Simulation summary

GGA-PBEsol run on B3N2As (space group I-4m2), -3% uniaxial strain along [100], other dimensions held (remark: doubtful: the gap is so narrow that the bands may be crossed or inverted) finished: theoretical band gap = 0.06 eV
GGA-PBEsol run on In2Ni (space group I4/mcm) finished: energy of formation = -0.15 eV per atom
PET-OMAD-S (machine-learned potential) run on cubic BaF2, at 8 GPa finished: volume = 17.5 Å³ per atom [observed: BaF2 (Fm-3m) at ambient pressure: volume = 19.86 Å³/atom (diffraction)]
GGA-PBEsol run on NbWSi4 (space group Cmmm) finished: resistivity at 300 K = 13.1 μΩ cm
GGA-PBE run on 2H-SiC, +1.5% shear strain between [0001] and [11-20] finished: mean electron mass = 0.36 electron masses [observed: unstrained SiC (alpha, wurtzite, P63mc): electron mass = 0.6 m_e (300 K)]
HSE06@PBE run on alpha-LiAlO2 (space group R-3m) finished: theoretical band gap = 8.31 eV
GGA-PBEsol run on defect chalcopyrite ZnGa2Te4 finished: elastic Debye temperature = 207.1 K
CHGNet 0.3.0 (machine-learned potential) run on MgZnO2 (space group P-6m2), -3% biaxial strain in the (0001) plane finished: energy relative to the unstrained cell = 15.37 meV/atom, mean in-plane stress, positive in tension = -7.245 GPa
r2SCAN+SOC run on tetragonal CsO2, +1% biaxial strain in the (110) plane finished: theoretical band gap = 0.00 eV
PET-OMAD-S (machine-learned potential) run on SiSn (space group P3m1) finished: bulk modulus = 57 GPa
PET-OMAD-S (machine-learned potential) run on hexagonal ZnTe (space group P6_3mc) finished: shear modulus (Hill average) = 23.25 GPa, Young's modulus (Hill average) = 60.09 GPa, energy relative to the zinc blende structure = 3.33 meV/atom, Poisson's ratio (Hill average) = 0.292, longitudinal speed of sound in a polycrystal = 3.723 km/s, transverse speed of sound in a polycrystal = 2.016 km/s [observed: ZnTe (F-43m): shear modulus = 23.5 GPa, Young's modulus = 61.1 GPa, Poisson's ratio = 0.3 (isotropic average of measured elastic constants), longitudinal speed of sound = 3.8 km/s (298 K)]
GGA-PBE run on fluorite-type TiH2 (remark: without LO-TO splitting) finished: top optical phonon = 1292 cm⁻¹